Simulation summary

formula	space group	expt.	method	result
BaBr2O4	C2/m	-	HSE06	computed least direct gap 3.61 eV
tetragonal potassium palladium hydride (K<sub>2</sub>PdH<sub>4</sub>)	I4/mmm, tetragonal	-	HSE06	computed least direct gap 3.91 eV
orthorhombic cadmium tin iodide (CdSnI<sub>4</sub>)	Pmma, orthorhombic	-	HSE06	computed least direct gap 1.78 eV
orthorhombic sodium scandium titanium oxide (NaScTi<sub>2</sub>O<sub>6</sub>)	Pmn2<sub>1</sub>, orthorhombic	-	HSE06	computed least direct gap 4.24 eV; density 4.18 g/cm³; energy above competing phases 36 meV/atom
orthorhombic calcium gallium arsenide (Ca<sub>5</sub>Ga<sub>2</sub>As<sub>6</sub>)	Pbam, orthorhombic	-	HSE06	computed least direct gap 0.71 eV
AgYS2	Fd-3m	-	HSE06	computed least direct gap 3.32 eV
K2SnO3	Cmc21	-	HSE06	computed least direct gap 3.93 eV; computed band gap with spin-orbit coupling 3.93 eV
triclinic SbI<sub>3</sub>Cl<sub>8</sub>	P-1, triclinic	-	HSE06	computed least direct gap 2.21 eV
tetragonal cesium beryllium iodide (Cs<sub>3</sub>BeI<sub>5</sub>)	I4/mcm, tetragonal	-	r²SCAN+rVV10	computed least direct gap 4.59 eV
rhombohedral ZrBrCl	R3m, rhombohedral	-	HSE06	computed least direct gap 2.00 eV
rhombohedral ZrPbO<sub>3</sub>	R3c, rhombohedral	-	PBEsol	computed least direct gap 2.95 eV
Ba2CaPbF8	I4/mmm	-	HSE06	computed least direct gap 6.86 eV
orthorhombic cesium gold phosphide (Cs<sub>2</sub>AuP)	Cmcm, orthorhombic	-	HSE06	computed least direct gap 1.37 eV
monoclinic K<sub>2</sub>S<sub>2</sub>O<sub>5</sub>	P2<sub>1</sub>/m, monoclinic	-	HSE06	computed least direct gap 4.84 eV
rhombohedral strontium tin arsenide (SrSn<sub>2</sub>As<sub>2</sub>)	R-3m, rhombohedral	-	HSE06	computed least direct gap 0.05 eV; density 5.64 g/cm³
tetragonal lithium silver telluride (LiAgTe)	P4/nmm, tetragonal	-	HSE06	computed least direct gap 1.95 eV
RbLiO	P63/mmc	-	HSE06	computed least direct gap 3.83 eV
tetragonal HgTl<sub>2</sub>GeS<sub>4</sub>	I-42m, tetragonal	-	HSE06	computed least direct gap 1.65 eV
Ba(N3)I	P4/nmm	-	HSE06	computed least direct gap 4.97 eV
Na2MoO4	Fd-3m	optical gap 4.57 eV (absorption edge from [F(R)hv]^2 plot, UV-Vis diffuse reflectance)	HSE06	computed least direct gap 6.01 eV
CuLiO$_{6}$Ta$_{2}$	No. 146	-	HSE06	computed least direct gap 2.74 eV; density 8.11 g/cm³; energy above competing phases 41 meV/atom
KBiS2	C2/c	KBiS2 (alloy, Fm-3m): band gap 1.23 eV (diffuse reflectance)	HSE06	computed least direct gap 2.24 eV
monoclinic ZrLuO<sub>3</sub>F	P2<sub>1</sub>, monoclinic	-	HSE06	computed least direct gap 5.51 eV
tetragonal sodium lanthanum oxide (NaLaO<sub>2</sub>)	I4<sub>1</sub>/amd, tetragonal	-	HSE06	computed least direct gap 4.55 eV; density 4.91 g/cm³; energy above competing phases -65 meV/atom
orthorhombic copper zinc tin sulfide (Cu<sub>2</sub>ZnSnS<sub>4</sub>)	Pmn2<sub>1</sub>, orthorhombic	-	HSE06	computed least direct gap 1.25 eV
rhombohedral VNa<sub>3</sub>O<sub>3</sub>S	R3c, rhombohedral	-	r²SCAN+rVV10	computed least direct gap 3.38 eV
monoclinic iron gallium telluride (FeGaTe<sub>2</sub>)	C2/m, monoclinic	-	HSE06	computed least direct gap 1.01 eV
orthorhombic MoTeO<sub>5</sub>	Ima2, orthorhombic	-	r²SCAN+rVV10	computed least direct gap 2.87 eV
trigonal gold scandium chloride (Au<sub>3</sub>ScCl<sub>6</sub>)	P312, trigonal	-	HSE06	computed least direct gap 2.53 eV; computed band gap with spin-orbit coupling 2.28 eV
tetragonal Zn<sub>2</sub>SbI	P-4m2, tetragonal	-	r²SCAN+rVV10	computed least direct gap 1.60 eV
triclinic Si<sub>3</sub>Cl<sub>4</sub>F<sub>4</sub>	P1, triclinic	-	HSE06	computed least direct gap 2.90 eV
orthorhombic Ca<sub>3</sub>GeSe<sub>4</sub>	Pmn2<sub>1</sub>, orthorhombic	-	HSE06	computed least direct gap 1.47 eV